formula	space group	case	method	remark	result	measured
YPtAu2 intermetallic	Pmmn	-	DFT (r2SCAN)	-	net magnetization 0.00 μB/atom	-
cubic lanthanum dihydride	-	-	DFT (r2SCAN)	-	calculated band-gap energy 0.00 eV	band gap = 0 eV (a metal, no gap)
Al2CuN4P	I-42m	-	DFT (r2SCAN)	-	cell volume per atom 9.9 Å³/atom	-
strontium yttrium silicide SrY3Si4	Pmmn	-	DFT (r2SCAN)	-	elastic shear modulus 55 GPa; E 130 GPa	-
Al5BLa6O24Sc4	I-4c2	-	hybrid DFT (HSE06)	-	calculated Eg^dir 4.75 eV; calculated band gap with SOC 4.74 eV; volumetric mass density 5.11 g/cm^3; energy relative to the most stable decomposition products 52 meV per atom	-
Zr2O3(TeO3)	P21	-	DFT (r2SCAN)	-	total (electronic + ionic) dielectric constant 22.7	-
copper silicide Cu6Si	Cmcm	-	DFT (r2SCAN)	-	incompressibility 165 GPa	-
sodium praseodymium oxide NaPrO2	I41/amd	(0 0 1) face, against: Si	band alignment (HSE06, as a correction to r2SCAN+rVV10)	4f levels left out	HSE06 conduction-band discontinuity Ec − Ec(Si) 4.40 eV; VBO relative to Si (HSE06, positive for a VBM below that of Si) -0.68 eV; HSE06 limiting injection barrier from Si -0.68 eV	-
Sc6Pd16Al7	Fm-3m	-	DFT (r2SCAN)	-	elastic shear modulus 52 GPa; E 138 GPa	-
As3HfO16Sc3Si	P-4m2	point defect V_O×, O-rich regime	DFT (r2SCAN)	-	formation enthalpy 2.51 eV	-
niobium palladium sulfide Nb2PdS4	R-3m	-	r2SCAN+rVV10	-	E_f -1.05 eV atom⁻¹	-
cesium hafnium molybdenum oxide Cs8HfMo6O24	C2/m	-	hybrid DFT (HSE06)	-	calculated band-gap energy 5.58 eV	-
calcium scandium aluminum oxide Ca2ScAlO5	Pnma	(1 0 0) face	DFT (r2SCAN)	-	surface energy γ 1.45 J m⁻²	-
BeKRbSe4Si	F222	-	r2SCAN+rVV10	-	net magnetization 0.00 μB/atom	-
B12CuLiSi2	Pc	-	DFT (r2SCAN)	-	mean linear thermal expansion coefficient at 300 K within the full quasi-harmonic approximation (r2SCAN) 6.0 ppm/K; absolute ratio of negative- to positive-Grüneisen mode contributions to thermal expansion at 300 K, calculated with r²SCAN 0.00 %	-
magnesium hafnium tin iodide Mg2HfSn3I14	P1	-	hybrid DFT (HSE06)	-	calculated band-gap energy 2.32 eV	-
Bi2Li2Se3Te	R-3m	-	r2SCAN+rVV10	with spin-orbit coupling	energy relative to the most stable decomposition products 44 meV per atom	-
CdSnO3	R3c	-	hybrid DFT (HSE06)	-	calculated band-gap energy 2.50 eV	CdSnO3 (Pnma): band gap = 3.0 eV (powder)
Ag6Mn5AuF36	P-1	-	r2SCANh	the magnetic order is undecided	max. atomic moment 2.44 μ_B; Js 0.19 T; energy advantage of parallel spin alignment over the best alternative arrangement -13 meV per magnetic atom	-
zirconium aluminum germanide Zr3Al2Ge	Cmcm	-	DFT (r2SCAN)	-	elastic shear modulus 68 GPa; E 171 GPa	-
gallium titanium oxide Ga2Ti2O7	P21/c	-	hybrid DFT (HSE06)	-	calculated Eg^dir 5.24 eV; calculated band gap with SOC 5.21 eV; volumetric mass density 4.13 g/cm^3; energy relative to the most stable decomposition products 81 meV per atom	-
titanium nickel silicide Ti3NiSi3	C2/m	-	DFT (r2SCAN)	-	net magnetization 0.00 μB/atom	-
strontium tin sulfide Sr2SnS3	P21/m	-	HSE06+D3	-	calculated band-gap energy 0.72 eV	-
lanthanum platinum nitride LaPtN	I4/mmm	-	r2SCAN+rVV10	-	elastic shear modulus 39 GPa; E 106 GPa	-